First-principles data

## PbPTe3, sheet
DFT (r2SCAN) results
lattice constant a: 7.465 Å
height between the outermost atoms: 3.749 Å

## moissanite-6H (carborundum), N_C defect (site 2 of 3), 16.7% N
DFT (r2SCAN) results
lattice constant a: 3.076 Å
lattice constant c: 14.92 Å
mean distance from the doped site to its 4 nearest neighbours: 1.869 Å
change in volume per atom: -1.308 %

## HfZrN2 (P-6m2)
DFT (r2SCAN) results
lattice constant a: 3.159 Å
lattice constant c: 5.454 Å

## CdZnO2 (P3m1), Cl substituting for O (next to 1 Cd and 3 Zn), 1 in 18
DFT (PBEsol) results
lattice constant a: 3.431 Å
lattice constant c: 5.669 Å
mean distance from the doped site to its 4 nearest neighbours: 2.541 Å
change in volume per atom: 3.649 %

## PtAgCuIn (Pmmm)
DFT (r2SCAN) results
lattice constant a: 3.923 Å
lattice constant b: 3.950 Å
lattice constant c: 4.162 Å

## TaSiC2 (P-4m2), B substituting for C, 1 in 16
DFT (PBE) results
lattice constant a: 3.243 Å
lattice constant c: 4.802 Å
mean distance from the doped site to its 4 nearest neighbours: 2.090 Å
change in volume per atom: 0.912 %

## In4TeSe2S (P3m1), Bi substituting for Te, 1 in 4
PBE+D3(BJ) results
lattice constant a: 4.034 Å
lattice constant c: 17.12 Å
mean distance from the doped site to its 3 nearest neighbours: 2.930 Å
change in volume per atom: -0.609 %

## Al3GaSb3Bi (Pmm2), Sn substituting for Al (next to 1 Bi and 3 Sb), 1 in 12
DFT (r2SCAN) results
lattice constant a: 4.422 Å
lattice constant b: 8.864 Å
lattice constant c: 6.262 Å
mean distance from the doped site to its 4 nearest neighbours: 2.866 Å
change in volume per atom: 2.364 %

## LiGe2N3 (Cmc21)
DFT (r2SCAN) results
lattice constant a: 9.541 Å
lattice constant b: 5.514 Å
lattice constant c: 5.046 Å
density: 4.860 g/cm³
mean distance to the nearest neighbour: 1.862 Å
shortest distance between two atoms: 1.795 Å
measured: a = 9.552, b = 5.523, c = 5.039 Å (powder, time-of-flight neutron diffraction, on the paper's own axes)

## rutile-type iridium(IV) oxide, Sb_Ir defect, 1 in 8
DFT (PBEsol) results
lattice constant a: 4.518 Å
lattice constant c: 3.172 Å
mean distance from the doped site to its 6 nearest neighbours: 2.007 Å
change in volume per atom: 1.716 %

## Sn2GeSe6 (No. 12)
PBE+D3(BJ) results
lattice constant a: 13.53 Å
lattice constant b: 3.776 Å
lattice constant c: 8.849 Å
density: 5.926 g/cm³
mean distance to the nearest neighbour: 2.644 Å
β of the conventional cell: 103.7 °

## TiSn2S4Se2 (No. 12)
PBE+D3(BJ) results
lattice constant a: 19.07 Å
lattice constant b: 3.624 Å
lattice constant c: 5.761 Å
density: 4.768 g/cm³
mean distance to the nearest neighbour: 2.536 Å
β of the conventional cell: 91.15 °